Calculated properties

compound	symmetry	system	functional	remark	result	experimental value
GeSi5(100) surface	I-4m2	7.8 Å film with H-terminated surfaces	HSE06@PBE	-	ionization potential (IP) 5.08 eV	-
2H-WSe2	P63/mmc	S substituting for Se, 1 in 16	DFT-LDA	doubtful: it includes the strain energy of another functional's geometry	substitution energy -0.62 eV	-
Bi2TiWO8	C2	N_O (site 4 of 4), 6.25% N doping	DFT (PBE)	-	total magnetic moment per cell 1 Bohr magnetons	-
Ta3Nb2Si3C2	Imm2	-	DFT (PBEsol)	-	ΔH_f -0.21 eV/atom	-
Cd3HgSe3S	Pm	-	Stillinger-Weber (force field)	-	mean atomic volume 27.1 Å³ per atom	-
AlGaAs2	Cm	-	GFN1-xTB (tight binding)	-	mean atomic volume 22.8 Å³ per atom	-
Fe5Pt2Ni3	P4/mmm	Ru_Fe (next to 4 Fe and 8 Pt), 20% Ru doping	WC	-	DOS within ~0.4 eV of E_F 0.944 states/eV per atom; spin polarisation near the Fermi level -38.60 %; total magnetic moment per cell 13.15 Bohr magnetons; max. atomic spin moment m_s 2.736 Bohr magnetons	-
HfZrSi2O8	I-4	-	DFT (PBEsol)	doubtful: it includes the strain energy of another functional's geometry	ΔH_f -3.23 eV/atom	-
CoAl5	-	(001) slab, ≈13-Å-thick layer, film plane {111} in the underlying cubic frame, outermost Al exchanged for Fe	DFT (PBEsol)	-	electron work function 4.70 eV	-
Zr3SiO8	Cmmm	Sb_Zr (site 2 of 2), 1-in-6 replacement	r2SCAN meta-GGA	-	lattice parameter a 6.646 Å; unit cell dimension b 6.639 Å; unit cell dimension c 6.268 Å; average bond length at the dopant site (6 nearest neighbors) 2.118 Å; relative change in volume per atom 0.277 %	-
Li4NF	I41/a	(001) surface, 7.4 Å film	HSE06 hybrid DFT	-	electron affinity (EA) 1.39 eV	-
columbite TiO2(010) surface	-	thickness t = 5.5 Å	DFT (PBEsol)	-	calculated band-gap energy 2.75 eV	TiO2 (Pbcn): optical gap 3.18 eV (nanostructure, roughly, taken as an indirect gap, at an unstated temperature, by EELS and diffuse reflectance, on a nanocrystalline powder)